First-principles data

r2SCAN, from the optical spectrum predicts that BaZn₅ (P6/mmm) has a plasma energy of the free electrons of 5.43 eV.

HSE06 gives NaAcTi₂O₆ (Amm2) a computed least direct gap of 3.75 eV.

r2SCAN predicts that LiCaAuSb (F4̄3m) has a density of 7.02 g/cm³, an energy above competing phases of 307 meV/atom and a states at Fermi level of 0.54 per eV per atom.

r2SCAN predicts that PaSb (R3̄m) has a formation energy of -0.61 eV per atom.

r2SCAN predicts that Ti₄InC₂S (P6̄m2) has a phonon-limited resistivity at 300 K of 17.5 μΩ cm.

r2SCAN, from the Fermi surface predicts that InTi₄N₃ (P6̄m2) has a mean plasma frequency of 1.62 eV.

r2SCAN with the coupling to phonons predicts that YZrNbH₃ (P4/nmm) has a Sommerfeld coefficient γ in r2SCAN of 10.53 mJ/(mol K²).

r2SCAN predicts that Na6TiSi2O9 (Cmc21) has a formation energy of -2.58 eV per atom.

In the lab, Cs2S (Pnma) shows a density of 4.19 g/cm³ (direct density measurement) and a cohesive energy of 188.6 kcal/mol (experimental atomization energy per formula unit). r2SCAN gives Cs₂S (Fm3̄m) a density of 3.64 g/cm³, an energy above competing phases of -160 meV/atom and a cohesive energy of 2.67 eV/atom.

r2SCAN+rVV10 predicts that Ti₄Au₃Cd₅ (P4/mmm) has a density of 10.09 g/cm³, an energy above competing phases of 25 meV/atom, a cohesive energy of 3.39 eV/atom and a states at Fermi level of 0.36 per eV per atom.

When Mn3N2 (I4/mmm) is measured, the ordered moment is 3.4 μB (for Mn, 11 K, neutron powder diffraction). r2SCAN gives eta-Mn₃N₂ (I4/mmm) a largest atomic moment of 3.39 μB, a magnetisation of 0.00 T, a size of the spin polarisation at Fermi level of 0.0 % and a lead of parallel spins over the best other order of -263 meV per magnetic atom.

r2SCAN+rVV10 gives Rb6MoN4 (P63mc) a magnetic moment of 0.00 μB per atom.